Simulation summary

| compound | functional | result | lab value |
|---|---|---|---|
| rock-salt potassium iodide | optB88-vdW | elastic constant C33 35.2 GPa; elastic constant C44 3.6 GPa; elastic constant C66 3.6 GPa | C44 = 3.7 GPa (rocksalt) |
| α-molybdic anhydride | DFT-r2SCAN | lattice constant a 14.394 Å; lattice constant b 3.678 Å; lattice constant c 3.929 Å | a = 13.86, b = 3.697, c = 3.962 Å (diffraction, on the paper's own axes) |